Within PET-OMAD-S (machine-learned potential), half-Heusler MgPtSb (F-43m) is found to have an enthalpy of formation of -0.69 eV/atom.
Within DFT (PBE), the neutral Se vacancy (V_Se) (next to 3 W) in tantalum tungsten selenide (TaWSe4) (P-6m2) (24-atom supercell, elemental reference states) (remark: doubtful: it includes the strain energy of another functional's geometry) is found to have a formation energy E_f of 3.20 eV.
Substitutional In on the Pd site (In_Pd) in PdNi intermetallic (R-3m) (6.25% In substitution) was studied in DFT (PBE) (remark: doubtful), where its total spin moment per cell equals 14.79 μ_B.
Within DFT (r2SCAN), zirconium bromide (ZrBr) (R-3m) is found to have an average Fermi velocity of 1.846 10⁵ m/s.
Within DFT (PBE), the (110) surface of HfTi3 (P4/mmm) (8.5 Å film) is found to have a WF of 3.99 eV.
Within DFT (r2SCAN), hafnium niobium vanadium oxide (HfNbV2O8) (Pmmm) (remark: doubtful: it includes the strain energy of another functional's geometry) is found to have an enthalpy of formation of -2.95 eV/atom.
Within DFT (r2SCAN), the (0001) face of rhombohedral In2O3 (slab thickness = 9.7 Å) is found to have a calculated minimum direct energy gap of 1.919 eV. Experiment gives bulk In2O3 (Ia-3) a band gap of 2.93 eV (single crystal, photoelectron spectroscopy).
titanium manganese boride (TiMn2B6) (R-3m) was studied in DFT (PBE), where its density of electronic states g(E) within roughly 0.4 eV on either side of the Fermi level equals 0.436 states/eV per atom, its degree of spin polarisation around E_F equals 1.77 %, its highest spin magnetic moment among all atomic sites equals 1.974 μ_B and its alloy formation enthalpy from the P6/mmm parent compounds MnB2 and TiB2 equals 47.58 meV atom⁻¹.
Within DFT (PBE), L12 Ni3In is found to have a density of electronic states g(E) within roughly 0.2 eV on either side of the Fermi level of 1.009 states/eV per atom, an average Fermi velocity of 2.311 10⁵ m/s, a degree of spin polarisation around E_F of -53.00 % and a highest spin magnetic moment among all atomic sites of 0.249 μ_B.
The (110) face of B2 MgY (slab thickness = 8.1 Å) was studied in DFT (LDA), where its surface energy γ equals 1.09 J/m².
Within DFT (LDA), substitutional As on the Si site (As_Si) in tantalum silicide (Ta2Si) (I4/mcm) (substitution level 1/8) is found to have a ΔE_sub of 0.82 eV.
The (110) face of ordered Sc0.5In0.5N (P4/mmm) (slab thickness = 9.1 Å) was studied in DFT (PBEsol), where its electron affinity equals 3.75 eV.
The (001) face of rock salt InP (slab thickness = 16.4 Å) was studied in MACE-MPA-0 (machine-learned potential), where its surface energy γ equals 0.24 J/m². Experimentally, InP (F-43m) has a surface energy of 0.86 J/m² (single crystal, (110) face, indentation bend fracture).
Mg1 S2 Se3 Te1 Zn5 (Pm) was studied in MACE-MPA-0 (machine-learned potential), where its speed of sound (shear waves, polycrystal) equals 2.208 km/s and its Debye temperature from elastic constants equals 254.9 K.
Within DFT (PBEsol), neutral antisite Ti on the Hf sublattice (Ti_Hf) in hafnium zirconium titanium nitride (HfZrTiN3) (P3m1) (24-atom supercell, elemental reference states) is found to have a formation energy E_f of 0.10 eV.
Within PBEsol+D3, barium strontium cadmium phosphide (BaSrCd4P4) (C2/m) is found to have a direction-averaged hole mass m_h (harmonic mean) of 0.170 mₑ and an alloy formation enthalpy from the P-3m1 parent compounds BaCd2P2 and SrCd2P2 of 5.664 meV atom⁻¹.